Simulation summary

## La$_{2}$YLuO$_{6}$ (No. 14), hafnium at the lutetium position (Hf$_\text{Lu}$), 1/4 substitution
r2SCAN results
remark: doubtful
substitution energy: 1.9 eV

## V$_{2}$Ir$_{3}$Al (No. 123), gallium at the aluminum position (Ga$_\text{Al}$), 1/4 substitution
HSE06 results
substitution energy: 1.0 eV

## NbSe$_{2}$ (No. 194), zinc at the niobium position (Zn$_\text{Nb}$) (site 1 of 2), 1/12 substitution
rVV10 results
density of states within about 0.4 eV of the Fermi level: 0.634 states/eV per atom

## TaTe$_{2}$, bismuth at the tantalum position (Bi$_\text{Ta}$) in a sheet, 1/12 substitution
HSE06 results
calculated gap between filled and empty levels: 0.000 eV

## Hf$_{3}$Ti$_{3}$CuTe$_{2}$ (No. 189)
LDA results
density of states within about 0.4 eV of the Fermi level: 0.799 states/eV per atom

## HfPt$_{6}$Ga (No. 123)
HISS results
calculated band gap: 0.0 eV

## SnAs, free-standing 2D crystal
PBEsol results
electron affinity: 4.1 eV

## Sr$_{3}$SeTe$_{2}$ (No. 164)
DD-PBE0 results
calculated band gap: 2.7 eV

## NaAuO$_{2}$ (No. 63), cobalt at the gold position (Co$_\text{Au}$), 1/8 substitution
r2SCAN results
lattice constant a: 3.542 Å
lattice constant b: 11.19 Å
lattice constant c: 5.829 Å
mean distance from the doped site to its 4 nearest neighbours: 1.829 Å
change in volume per atom: -1.500 %

## La2RhBi4 (P-4m2)
r2SCAN results
density of states within about 0.4 eV of the Fermi level: 0.680 states/eV per atom

## MnNiSn (No. 194)
r2SCAN+rVV10 results
formation energy: -0.2 eV/atom

## CaRhSi (No. 129), (100) face, 6.1 Å thick film
HISS results
work function: 3.6 eV

## Hf$_{2}$IrAl$_{3}$ (No. 166), neutral hafnium-on-aluminum antisite defect (Hf$_\text{Al}$), relative to the pure elements, supercell of 24 atoms
OFR2 results
formation energy: 1.4 eV

## Ti$_{4}$CoIr$_{3}$Ge$_{4}$ (No. 6)
HSE06 results
density of states within about 0.4 eV of the Fermi level: 0.351 states/eV per atom
energy of mixing from TiIrGe and TiCoGe in the Pnma structure: -3.175 meV/atom

## Hf$_{4}$C$_{2}$AsSe (No. 187)
r2SCAN+SOC results
density of states within about 0.2 eV of the Fermi level: 0.316 states/eV per atom

## YNi2Ge (P63/mmc), (10-10) surface, 3.5 Å film
PBEsol results
surface energy: 2.0 J/m2

## Sc$_{2}$O (No. 141), (100) face, 10.9 Å thick film
r2SCAN results
mean distance to the nearest neighbour: 2.176 Å
distance between the film's outermost nuclei: 8.742 Å
shortest distance between two atoms: 2.151 Å

## Lu$_{3}$NiGa$_{2}$In$_{2}$Ge (No. 38)
PET-OMat-S (machine-learned potential) results
bulk modulus: 78 GPa

## La2YNi (P4mm), (110) surface, 4.9 Å film
r2SCAN results
remark: doubtful
density of states within about 0.2 eV of the Fermi level: 1.054 states/eV per atom

## Zr$_{2}$InN (No. 194), carbon at the nitrogen position (C$_\text{N}$), 1/8 substitution
HSE06 results
substitution energy: 1.1 eV

## LaNbO$_{4}$ (No. 88), ruthenium at the niobium position (Ru$_\text{Nb}$), 1/8 substitution
HSE06 results
remark: doubtful
calculated widest gap near the Fermi level: 1.839 eV
measured: undoped LaNbO4 (monoclinic fergusonite, C2/c): band gap 4.35 eV (powder, UV-vis diffuse reflectance)

## Co7PdNi2 (P3m1)
WC results
density of states within about 0.4 eV of the Fermi level: 0.993 states/eV per atom
spin polarisation near the Fermi level: -61.67 %
largest spin moment on one atom: 1.773 μB

## YAgS$_{2}$ (No. 113), (001) face, 4.1 Å thick film
r2SCAN+SOC results
electron affinity: 3.4 eV

## PdNi$_{3}$ (No. 166)
PBEsol+SOC results
density of states within about 0.2 eV of the Fermi level: 1.648 states/eV per atom
largest spin moment on one atom: 0.681 μB
largest orbital moment on one atom, in size: 0.056 μB

## Ca$_{3}$AuSn$_{3}$Ge$_{2}$ (No. 157)
LDA results
density of states within about 0.4 eV of the Fermi level: 0.394 states/eV per atom

## Na$_{3}$AuIn$_{2}$ (No. 227), neutral gold-on-sodium antisite defect (Au$_\text{Na}$), relative to the pure elements, supercell of 24 atoms
GAM results
remark: doubtful: it includes the strain energy of another functional's geometry
formation energy: -0.4 eV

## Ru$_{7}$Ni$_{3}$ (No. 187), cobalt at the ruthenium position (Co$_\text{Ru}$) (site 2 of 4), 4.76% Co substitution
r2SCAN results
density of states within about 0.4 eV of the Fermi level: 1.054 states/eV per atom
spin polarisation near the Fermi level: -25.94 %
net spin moment of the cell: 8.134 μB
largest spin moment on one atom: 1.515 μB

## FeCoPdNi (P4mm), (110) surface, 7.2 Å film
HSE06 results
remark: doubtful: it includes the strain energy of another functional's geometry
surface energy: 1.5 J/m2

## SrMgLaIn (No. 99)
SevenNet-0 (machine-learned potential) results
remark: without LO-TO splitting
highest zone-center phonon frequency: 146 cm-1

## Cs$_{3}$PdH$_{5}$ (No. 127), neutral missing cesium atom (V$_\text{Cs}$) (10-fold site), 36 atoms per supercell
LDA results
remark: doubtful: the moment doesn't fit the electron count, so bands are partly filled on this k-mesh
net spin moment of the cell: 0.853 μB
largest spin moment on one atom: 0.084 μB

## CsNa$_{2}$CuS$_{2}$ (No. 139)
r2SCAN results
calculated band gap: 2.6 eV

## Y$_{2}$PdGa (No. 11), zinc at the palladium position (Zn$_\text{Pd}$), 1/8 substitution
PBEsol results
substitution energy: 1.1 eV